DFT results

Compound & Symmetry & Case & Theory & Remark & Result & measured \\
\hline
NiHgF3 & Pm-3m, cubic & - & AM05+U & - & magnetic moment per atom 0.41 μB per atom & - \\
WMoSe6 & P4/mmm & - & PBE & - & formation energy from the elements 0.17 eV per atom & - \\
ordered HgS0.875Se0.125 & P3m1, trigonal & - & PET-OMAD-S (machine-learned potential) & - & C44 11.28 GPa & - \\
ordered Mg0.4Zn0.6O & Imm2, orthorhombic & - & PBEsol & - & electron band mass 0.24 mₑ & - \\
ScV & R-3m, rhombohedral & - & MACE-MPA-0 (machine-learned potential) & - & formation energy from the elements 0.42 eV per atom & - \\
ScInN2 & C2/m & -0.8% biaxial strain in the (001) plane & PBE & - & computed bandgap 1.46 eV & - \\
Ba2HfTe4 & I4/mmm, tetragonal & - & PBE & doubtful & electronic DOS in a window of about ±0.2 eV centered on the Fermi energy 0.088 states/eV per atom & - \\
Cd3S2Se & P3m1, trigonal & -3% biaxial strain in the (0001) plane & Stillinger-Weber (force field) & - & cell volume per atom 24.6 Å³ per atom & - \\
WSSe & P-6m2, hexagonal & - & optB88-vdW & - & computed bandgap 0.71 eV & WSSe (P3m1): optical gap 1.84 eV (film, 1 layer, photoluminescence band centre) \\
ordered Sn0.25Si0.75 & P3m1, trigonal & at 3 GPa & r2SCAN+rVV10 & - & electronic DOS in a window of about ±0.4 eV centered on the Fermi energy 0.141 states/eV per atom & - \\
La2LuAlO6 & C2/m, monoclinic & +1.6% uniaxial strain along [001] & LDA & - & cell volume per atom 12.3 Å³ per atom & - \\
Na3LiNb4O12 & C2, monoclinic & +1.5% biaxial strain in the (001) plane, other dimensions held & r2SCAN & - & mean nearest-neighbor separation 1.981 angstrom; min. O–1NN distance 1.876 angstrom; longest O–X distance (X = first-shell neighbor) 2.286 angstrom & - \\
V2WMoS8 & P3m1 & - & r2SCAN+rVV10 & doubtful: it includes the strain energy of another functional's geometry & formation energy from the elements -1.05 eV per atom & - \\
nickel(II) stannate & R-3, rhombohedral & - & r2SCAN & - & highest spin magnetic moment among all atomic sites 1.681 μB & - \\
chromium orthoborate & R-3c, rhombohedral & no spin & MS2 & doubtful: it includes the strain energy of another functional's geometry & total energy with respect to the ferromagnetically initialized calculation 2280 meV per Cr atom & - \\
GeSb2SeTe3 & - & two-dimensional (2D) nanosheet & HSE06 & - & computed minimum direct energy gap 1.127 eV & - \\
NbReS4 & P-6m2 & - & LDA & - & electronic DOS in a window of about ±0.2 eV centered on the Fermi energy 0.753 states/eV per atom & - \\
NiCo2AgAl2 & P-4m2, tetragonal & - & LDA & - & electronic DOS in a window of about ±0.4 eV centered on the Fermi energy 1.119 states/eV per atom; spin polarization near the Fermi level -59.07 %; highest spin magnetic moment among all atomic sites 1.803 μB & - \\
antifluorite dilithium telluride & - & - & PBEsol & - & static εr 8.4 & - \\
PtNi3Al4 & P4/mmm, tetragonal & +1.6% biaxial strain in the (001) plane & revPBE & - & density of states at the Fermi level 0.413 states/eV per atom & - \\
FeCoPtNi & Pm, monoclinic & - & PBEsol & - & formation energy from the elements -0.05 eV per atom & - \\
CoNi3O4 & P2/m, monoclinic & - & PBEsol & - & magnetic moment per atom 0.12 μB per atom & - \\
Li2AgCl3 & Immm, orthorhombic & +2.4% biaxial strain in the (100) plane & PBEsol & - & cell volume per atom 18.4 Å³ per atom & - \\
ordered Ta0.25Nb0.75N & Pmm2, orthorhombic & - & PBE & - & lowest zone-center optical phonon frequency (negative if imaginary) 122.8 1/cm & - \\